## Cu2AuGa8 (P4/mmm)
r2SCAN results
r.m.s. velocity on the Fermi surface: 10.51 10⁵ m/s
ħω_p,a: 7.09 eV
plasma frequency for light polarized along b: 7.09 eV
c-axis plasma energy ħω_p: 6.80 eV

## Sc4GaO (Cmcm)
r2SCAN results
line resistivity at 8 nm linewidth and 300 K (square cross-section, r2SCAN with any spin-orbit coupling correction): 103.6 micro-ohm cm
electron Drude lifetime τD at room temperature from r2SCAN, with spin–orbit correction if any: 8.9 fs
r2SCAN Ziman electron-phonon resistivity at 77 K, SOC-corrected where applicable: 16.55 micro-ohm cm
ħω_p (r2SCAN, incl. any SOC correction): 2.36 eV
(1/ρ)(dρ/dT) of the phonon-limited resistivity at room temperature in r2SCAN with any SOC correction: 0.368 % per K
electrical resistivity anisotropy ratio (max/min): 1.85

## Ca3Co2O6 (R-3c)
HSE06 results
calculated minimum direct band gap: 2.43 eV
expt.: Ca3Co2O6 (R-3c): band gap = 1.35 eV (film, UV-visible absorption)

## Nb3Ag (Pm-3n)
r²SCAN+rVV10 results
mean atomic volume: 17.7 A^3/atom

## RbK3Ta4O12 (P4/mmm)
r2SCAN results
mean atomic volume: 12.8 A^3/atom

## Ta3N4 (I-4m2)
r²SCAN+rVV10 results
width of the hyperbolic energy window: 0.60 eV
C* value in CIELAB colour space: 3
lightness index L*: 68
a* (CIE 1976 L*a*b*): 0.00
b* (yellowness/blueness): -3
minimum plasma energy over polarizations: 1.09 eV

## Sc13Os3Te8 (P-4n2)
r²SCAN+rVV10 results
rigidity modulus: 40 GPa
Young's modulus (Y): 101 GPa

## HgBe2Te3 (Cc)
HSEsol results
net spin moment: 0.00 μB per atom

## B-Nb2O5 (C2/c)
r²SCAN+rVV10 results
net spin moment: 0.00 μB per atom

## LiCu (P-6m2)
r2SCAN results
formation energy per atom: 0.04 eV per atom

## Mn2Ga3CrO8 (R-3m)
r²SCAN+U results
maximum zone-center phonon frequency without the nonanalytic correction: 695 cm-1
IR intensity ratio I_max/ΣI: 17 %
IR intensity of the strongest mode: 1501 km/mol per formula unit
total IR intensity per unit volume: 58.25 km/mol per Å³

## CrB-type NbB (Cmcm), spin-orbit: if heavy
phonons alone in r²SCAN, at 300 K results
ρph(300 K) from r2SCAN with any SOC correction: 9.69 micro-ohm cm
r2SCAN electron mean free path at room temperature, including any spin-orbit correction: 16.2 nm

## TlScZr2Se6 (R-3), start: r²SCAN, carriers: electrons
G0W0@r²SCAN, with spin-orbit coupling where it matters, averaged at 300 K, over all directions results
⟨me*⟩ (G₀W₀): 0.61 m0

## CsLuGeO4 (Pna21)
r²SCANh results
formation energy per atom: -2.56 eV per atom

## Pd5SnSi (P4/mmm), (112) surface
r2SCAN results
work function Φ: 4.76 eV

## AgBiP2Se6 (P312)
r2SCAN results
net spin moment: 0.00 μB per atom

## Li2WN2 (P63/mmc), temperature: 300
r2SCAN results
highest principal lattice thermal conductivity (LTC) at room temperature from an r2SCAN phonon BTE calculation: 81.11 W/m·K
direction-averaged phonon thermal conductivity of the isotopically pure crystal at room temperature from the Boltzmann transport equation with r2SCAN: 61.53 W/m·K
proportion of heat-carrying phonon scattering due to four-phonon interactions in an r2SCAN BTE calculation at room temperature: 3.7 %
mean free path above which phonons carry half of the heat at room temperature (Boltzmann transport, r²SCAN): 111.2 nm
lattice thermal conductivity κa at room temperature from r2SCAN BTE calculations: 81.11 W/m·K
phonon thermal conductivity along b at room temperature from r²SCAN Boltzmann transport calculations: 81.11 W/m·K

## MgTeS3 (P63)
r²SCAN+rVV10 results
static dielectric constant: 11.9

## Y2Si7O2 (R-3m)
HSE06 results
calculated minimum direct band gap: 1.54 eV

## Cu4Co3AlO8 (R-3m)
r²SCAN+U results
rigidity modulus: 77 GPa
Young's modulus (Y): 204 GPa

## Y2Sc4Si6O21 (P21/c)
r2SCAN results
mean atomic volume: 11.8 A^3/atom

## (211) NaSrGe2O6 surface (Fm-3m)
r²SCAN+rVV10 results
work function Φ: 6.90 eV

## HgSn2Se3 (R3m)
r²SCAN+rVV10 results
formation energy per atom: -0.35 eV per atom

## MgPd5S (P4/mmm)
r2SCAN results
mean interband contribution to Im ε between 800 and 2500 nm: 40.1
average 700–1350 nm optical absorption per particle volume for a small spherical nanoparticle in water: 2.8 μm² per μm³
average 400–700 nm optical absorption per particle volume for a small spherical nanoparticle in water: 17.8 μm² per μm³

## (010) Cr9C7N2 surface (Amm2), treated as non-magnetic
r2SCAN results
γ_surf: 3.65 J/m^2

## TmMgAgSb2 (P3m1)
r²SCAN+rVV10 results
remark: 4f levels left out
calculated bandgap: 0.40 eV

## Fe2CoNi (Fm-3m)
r2SCAN results
formation energy per atom: -0.08 eV per atom

## Sc2TaMnC4 (P63/mmc)
r2SCAN results
maximum local magnetic moment: 2.41 μ_B
saturation magnetisation μ_0M_s: 0.00 T
unsigned degree of spin polarisation at EF: 0.00 %
energetic preference for ferromagnetism over the lowest-lying alternative ordering: -54.2 meV per magnetic atom

## CsGeSbS4 (P21)
r²SCAN+rVV10 results
formation energy per atom: -0.73 eV per atom

## HgSe2 (P3121), temperature: 600, bands: hse06, carriers: electrons, doping: 19
strained cells' levels (r²SCAN, without spin-orbit coupling) results
electron DP constant: 1.0 eV

## ZrSnSi2Se6 (P-31c)
r²SCAN+rVV10, without spin-orbit coupling, at 300 K results
DOS effective mass of electrons mde: 6.47 m0
m*_DOS,h: 4.12 m0

## Mo2Tc5Ge2 (Cmcm)
r2SCAN results
density ρ: 10.59 g/cc
cohesive energy (E_coh): 5.66 eV per atom
N(EF): 0.578 per eV per atom